First-principles data

MoPt2-type VPt2 (space group Immm) by revTPSS => volume 14.2 Å³ per atom [expt.: volume 14.39 Å³/atom (diffraction)]
rock-salt MnO (space group Fm-3m) by PBE+D3 (remark: D3 may have made this false) => volume 11.1 Å³ per atom [expt.: volume 10.99 Å³/atom (diffraction)]
K2Si4O9 (space group P63/m) by PBEsol => volume 12.1 Å³ per atom [expt.: volume 12.00 Å³/atom (diffraction)]
normal spinel ZnFe2O4 by r2SCAN+D3 => volume 10.6 Å³ per atom [expt.: volume 10.74 Å³/atom (diffraction)]
Be4B (space group #129) by r2SCAN0 => volume 7.8 Å³ per atom [expt.: volume 8.00 Å³/atom (diffraction)]
La2O2(SO4) (space group C2/c) by optB86b-vdW => volume 13.7 Å³ per atom
Sr4V2O4(Se2O5)(SeO3)4 (space group #43) by optB86b-vdW => volume 14.7 Å³ per atom [expt.: volume 14.90 Å³/atom (296 K, diffraction)]
Nb5Si3 (space group I4/mcm) by PET-OMat (a learned potential that was trained on PBE), at its own relaxed structure and not DFT's => volume 16.3 Å³ per atom [expt.: volume 16.03 Å³/atom (diffraction)]
CsSmCdSe3 (space group #63) by vdW-DF3-opt2 => volume 31.5 Å³ per atom [expt.: volume 31.66 Å³/atom (153 K, diffraction)]
cubic CaZrO3 by PBE0 => volume 13.8 Å³ per atom [expt.: volume 12.99 Å³/atom (diffraction)]
In2Te3 (space group Imm2) by HSE06+D3 => volume 33.9 Å³ per atom [expt.: In2Te3 (F-43m): volume 35.18 Å³/atom (diffraction)]
HfAg (space group #129) by LDA => volume 18.2 Å³ per atom
Na2MnGe2Se6 (space group #140) by HSEsol => volume 26.8 Å³ per atom [expt.: volume 26.19 Å³/atom (153 K, diffraction)]
scheelite-type SrMoO4 (space group I41/a) by B3LYP => volume 15.2 Å³ per atom [expt.: volume 14.71 Å³/atom (diffraction)]
NbBr5 (space group #2) by r2SCAN-L => volume 33.0 Å³ per atom [expt.: volume 30.28 Å³/atom (215 K, diffraction)]
NaVSi2O6 (space group C2/c) by vdW-DF-cx => volume 10.7 Å³ per atom [expt.: volume 10.67 Å³/atom (296 K, diffraction)]